DFT results

Q: What does Stillinger-Weber (force field) give for Cd8TeS3Se4 [R3m]?
A: The elastic stiffness coefficient c44 is 30.05 GPa, the Γ-point frequency of the computational cell's topmost phonon branch is 353.9 cm^-1, the energy of mixing ΔE_mix (reference states: Cd₂SSe and Cd₂TeSe, both in space group R3m) is 8.579 meV/atom, the Poisson's ratio (Hill) is 0.253, the vL (polycrystal) is 4.232 km s⁻¹ and the shear sound speed (polycrystalline) is 2.435 km s⁻¹.

Task: estimate the DFT-PBEsol result for ordered HfSiSe₀.₅S₀.₅ [P4mm] (remark: doubtful).
Answer: elastic stiffness coefficient c44 98.96 GPa, Poisson's ratio (Hill) 0.224, vL (polycrystal) 5.362 km s⁻¹, shear sound speed (polycrystalline) 3.200 km s⁻¹ and Debye temperature derived from elastic moduli 410.5 K

Task: estimate the PET-OMat-S (machine-learned potential) result for TaWCo₄ [P6̄m2].
Answer: elastic stiffness coefficient c44 79.61 GPa and Poisson's ratio (Hill) 0.300

Task: estimate the DFT-PBEsol result for Al2AsSb [P3m1].
Answer: elastic stiffness coefficient c44 25.73 GPa

Task: estimate the SevenNet-0 (machine-learned potential) result for HfZrCN [P4/mmm].
Answer: elastic stiffness coefficient c44 107.4 GPa, Poisson's ratio (Hill) 0.283, vL (polycrystal) 6.543 km s⁻¹, shear sound speed (polycrystalline) 3.602 km s⁻¹ and Debye temperature derived from elastic moduli 515.7 K

Q: What does DFT-PBE give for HfZr2SnO8 [P-42m]?
A: The elastic stiffness coefficient c44 is 30.94 GPa, the Γ-point frequency of the computational cell's topmost phonon branch is 686.9 cm^-1, the Poisson's ratio (Hill) is 0.402, the vL (polycrystal) is 6.055 km s⁻¹, the shear sound speed (polycrystalline) is 2.452 km s⁻¹ and the Debye temperature derived from elastic moduli is 367.3 K.

Q: What does MACE-MPA-0 (machine-learned potential) give for MgCd₂Zn₃O₆ [P3m1]?
A: The elastic stiffness coefficient c44 is 23.91 GPa.

Task: estimate the PET-OMat-S (machine-learned potential) result for RuNiAgAl₂ [I4mm].
Answer: elastic stiffness coefficient c44 78.20 GPa, Poisson's ratio (Hill) 0.291, vL (polycrystal) 5.516 km s⁻¹, shear sound speed (polycrystalline) 2.993 km s⁻¹ and Debye temperature derived from elastic moduli 413.2 K

Q: What does SevenNet-l3i5 (machine-learned potential) give for Ti₇NbC₄ [R3m]?
A: The elastic stiffness coefficient c44 is 63.86 GPa.

Q: What does PET-OMat-S (machine-learned potential) give for YSc₂InN₄ [I4̄m2]?
A: The elastic stiffness coefficient c44 is 124.9 GPa, the Poisson's ratio (Hill) is 0.225, the vL (polycrystal) is 7.461 km s⁻¹, the shear sound speed (polycrystalline) is 4.445 km s⁻¹ and the Debye temperature derived from elastic moduli is 626.9 K.

In experiments on CdSnP2 (chalcopyrite, I-42d), the Debye temperature is 264 K.
Q: What does PET-OMat-S (machine-learned potential) give for CdSnP₂ [P3m1]?
A: The elastic stiffness coefficient c44 is 21.34 GPa, the Poisson's ratio (Hill) is 0.312, the vL (polycrystal) is 4.176 km s⁻¹, the shear sound speed (polycrystalline) is 2.185 km s⁻¹ and the Debye temperature derived from elastic moduli is 243.8 K.

Task: estimate the MACE-MPA-0 (machine-learned potential) result for ordered SnS₁.₂₅Se₀.₇₅ [R3m].
Answer: elastic stiffness coefficient c44 20.12 GPa and Poisson's ratio (Hill) 0.233

Task: estimate the PET-OMAD-S (machine-learned potential) result for ZrSiC2 [P63mc].
Answer: elastic stiffness coefficient c44 30.25 GPa, Poisson's ratio (Hill) 0.343, vL (polycrystal) 7.231 km s⁻¹, shear sound speed (polycrystalline) 3.536 km s⁻¹ and Debye temperature derived from elastic moduli 499.9 K

Task: estimate the PET-OMat-S (machine-learned potential) result for YInP₂ [R3̄m].
Answer: elastic stiffness coefficient c44 20.54 GPa

Q: What does PET-OMat-S (machine-learned potential) give for Sn2GeSeTe2 [P3m1]?
A: The elastic stiffness coefficient c44 is 19.07 GPa, the Poisson's ratio (Hill) is 0.265, the vL (polycrystal) is 2.909 km s⁻¹, the shear sound speed (polycrystalline) is 1.646 km s⁻¹ and the Debye temperature derived from elastic moduli is 175.3 K.

Q: What does PET-MAD-S 1.6+D3(BJ) (machine-learned potential) give for CsRb3PbCl6 [R-3c]?
A: The elastic stiffness coefficient c44 is 11.17 GPa, the Γ-point frequency of the computational cell's topmost phonon branch is 210.9 cm^-1, the energy of mixing ΔE_mix (reference states: Cs₄PbCl₆ and Rb₄PbCl₆, both in space group R3̄c) is 10.46 meV/atom, the Poisson's ratio (Hill) is 0.298, the vL (polycrystal) is 2.768 km s⁻¹ and the shear sound speed (polycrystalline) is 1.485 km s⁻¹.

Task: estimate the DFT-r2SCAN result for Sc₂AlN₃ [I4/mmm].
Answer: elastic stiffness coefficient c44 195.8 GPa

Task: estimate the PET-OMat-S (machine-learned potential) result for RuCoAl₂ [P4/mmm].
Answer: elastic stiffness coefficient c44 120.9 GPa, Poisson's ratio (Hill) 0.262, vL (polycrystal) 6.715 km s⁻¹, shear sound speed (polycrystalline) 3.813 km s⁻¹ and Debye temperature derived from elastic moduli 541.6 K

Q: What does PET-OMAD-S (machine-learned potential) give for TaW2Mo2C5 [P3m1]?
A: The elastic stiffness coefficient c44 is 208.4 GPa and the Poisson's ratio (Hill) is 0.234.

Experiment gives Sc2O3 (Ia-3) a Poisson's ratio of 0.288 (polycrystal, 99.8% dense, ultrasonic pulse-echo), a longitudinal speed of sound of 8.8 km/s (at room temperature, by ultrasonic pulse-echo, on a polycrystal) and a transverse speed of sound of 4.8 km/s (at room temperature, by ultrasonic pulse-echo, on a polycrystal).
Task: estimate the r2SCAN+rVV10 result for Sc₂O₃ [R3̄c].
Answer: elastic stiffness coefficient c44 93.75 GPa, Poisson's ratio (Hill) 0.299, vL (polycrystal) 8.894 km s⁻¹, shear sound speed (polycrystalline) 4.765 km s⁻¹ and Debye temperature derived from elastic moduli 700.0 K

Q: What does PET-OMat-S (machine-learned potential) give for VCoNiSi₃ [R3m]?
A: The elastic stiffness coefficient c44 is 69.84 GPa.

Task: estimate the PET-OMat-S (machine-learned potential) result for ordered Ta₀.₅Nb₀.₅Co₃ [P4/mmm].
Answer: elastic stiffness coefficient c44 156.4 GPa

Task: estimate the PET-OMAD-S (machine-learned potential) result for Ti₃CN₂ [P3̄m1].
Answer: elastic stiffness coefficient c44 199.0 GPa

Q: What does PET-OMat-S (machine-learned potential) give for Y₃Sc₄N₇ [R3m]?
A: The elastic stiffness coefficient c44 is 129.1 GPa and the Poisson's ratio (Hill) is 0.200.

Task: estimate the PET-OMat-S (machine-learned potential) result for SrFeCO2 [P4/mmm].
Answer: elastic stiffness coefficient c44 25.61 GPa

Q: What does MACE-MPA-0 (machine-learned potential) give for Hf₂Ni₂Al [P4/mbm]?
A: The elastic stiffness coefficient c44 is 74.25 GPa and the Γ-point frequency of the computational cell's topmost phonon branch is 248.6 cm^-1.

Q: What does PET-OMat-S+D3(BJ) (machine-learned potential) give for ScInGaN₃ [P3m1]?
A: The elastic stiffness coefficient c44 is 90.72 GPa, the Poisson's ratio (Hill) is 0.286, the vL (polycrystal) is 6.911 km s⁻¹, the shear sound speed (polycrystalline) is 3.781 km s⁻¹ and the Debye temperature derived from elastic moduli is 561.8 K.

Task: estimate the MACE-MPA-0+D3(BJ) (machine-learned potential) result for Ba₃SnO₅ [I4/mcm].
Answer: elastic stiffness coefficient c44 37.75 GPa and Γ-point frequency of the computational cell's topmost phonon branch 687.2 cm^-1

Task: estimate the PBE+D3(BJ) result for PtPBr [P3m1].
Answer: elastic stiffness coefficient c44 7.95 GPa and Poisson's ratio (Hill) 0.302

Q: What does PET-OMAD-S (machine-learned potential) give for YPbPS [P4/mmm]?
A: The elastic stiffness coefficient c44 is 19.96 GPa.

Task: estimate the DFT-PBE result for GaAlSbBi [R3m] (remark: doubtful).
Answer: elastic stiffness coefficient c44 20.76 GPa, Poisson's ratio (Hill) 0.266, vL (polycrystal) 3.585 km s⁻¹, shear sound speed (polycrystalline) 2.024 km s⁻¹ and Debye temperature derived from elastic moduli 211.7 K

Task: estimate the SevenNet-0 (machine-learned potential) result for HfZr2N3 [P-3m1].
Answer: elastic stiffness coefficient c44 121.3 GPa, Poisson's ratio (Hill) 0.337, vL (polycrystal) 6.569 km s⁻¹, shear sound speed (polycrystalline) 3.255 km s⁻¹ and Debye temperature derived from elastic moduli 473.8 K